Computed values

| crystal | symmetry | functional | remark | energy of formation [eV/atom] | experiment |
|---|---|---|---|---|---|
| MgHfPb2O6 | F-43m | RPA@r²SCAN | - | -1.9 | - |
| RhGe2 | Fm-3m, no. 225 | vdW-DF3-opt2 | - | -0.3 | - |
| PSe2 | R-3m, no. 166 | LDA | doubtful: it includes the strain energy of another functional's geometry | 0.0 | - |
| IrGa | R-3m, no. 166 | MS0 | - | -0.3 | IrGa (Pm-3m): formation enthalpy -86.6 kJ/mol (298 K, direct synthesis calorimetry) |
| In6PBi2Sb3 | Cm, no. 8 | N12 | - | 0.0 | - |
| Co8Pt | I4/mmm, no. 139 | r²SCAN+rVV10 | - | 0.0 | - |
| Y3Fe2Co6Ni | R-3m, no. 166 | MS-PBEl | doubtful: it includes the strain energy of another functional's geometry | -0.2 | - |
| MoRh5 | Cmmm, no. 65 | PBEsol | - | -0.2 | - |
| HfZrGe2O8 | P-42m, no. 111 | revTPSS | doubtful: it includes the strain energy of another functional's geometry | -2.4 | - |
| Al2B4SbAs5 | Cm | HSE06 | doubtful: it includes the strain energy of another functional's geometry | 0.0 | - |
| Ru7Ag | Fmm2, no. 42 | r2SCAN | doubtful: it includes the strain energy of another functional's geometry | 0.3 | - |
| Re3Se2Te4 | P3m1, no. 156 | LDA | doubtful: it includes the strain energy of another functional's geometry | 0.1 | - |
| FeSi | Pm-3m, no. 221 | r2SCAN | doubtful | -0.3 | FeSi (P213): formation enthalpy -76.9 kJ/mol (298 K) |
| ScHf3C2Te2 | P3m1 | PBEsol | - | -0.9 | - |
| IrCu8 | I4/mmm, no. 139 | r2SCAN | - | 0.0 | - |
| Cs2AuAs | Cmcm | HSE06 | - | -0.5 | - |
| La2RhGa4Ge2 | I4/mmm, no. 139 | MACE-MPA-0 (machine-learned potential) | - | -0.7 | - |
| Mg2SnSi2O8 | C2/m, no. 12 | HSE06 | - | -2.5 | - |
| La2Rh4Si4ON | P4/mmm, no. 123 | MS1 | doubtful: it includes the strain energy of another functional's geometry | -1.3 | - |
| CdZn4Se5 | I4/mmm, no. 139 | GAM | doubtful: it includes the strain energy of another functional's geometry | -0.1 | - |
| Ca2Pd4AgSb3 | P-4m2 | HSE06 | doubtful: it includes the strain energy of another functional's geometry | -0.8 | - |
| GaAl5P4As2 | Cm, no. 8 | LDA | doubtful: it includes the strain energy of another functional's geometry | -0.5 | - |
| Pt8Ag | I4/mmm, no. 139 | optPBE-vdW | - | 0.0 | - |
| PtMg7 | Fm-3m, no. 225 | PBEsol | - | -0.1 | - |
| Sn4Ge2Se3Te3 | P2/m, no. 10 | PET-OMat-S (machine-learned potential) | - | -0.3 | - |
| IrHgSe4 | P2/m | SevenNet-0 (machine-learned potential) | - | -0.2 | - |
| cubic Laves phase Ni2Gd | - | SevenNet-0 (machine-learned potential) | - | -0.4 | - |
| MnGaNO | Pca21 | PBEsol | not the ground state | -0.9 | - |
| Ca3Ga3Si2SbO14 | P321 | PBEsol+D3 | doubtful: it includes the strain energy of another functional's geometry | -2.6 | - |
| BeZn2Te2Se | Cm, no. 8 | PBEsol | - | -0.4 | - |
| Pd2AuTl | P42/mmc | r2SCAN | - | -0.2 | - |
| Ir2NiSn | P4/mmm, no. 123 | LAK | doubtful: it includes the strain energy of another functional's geometry | 0.0 | - |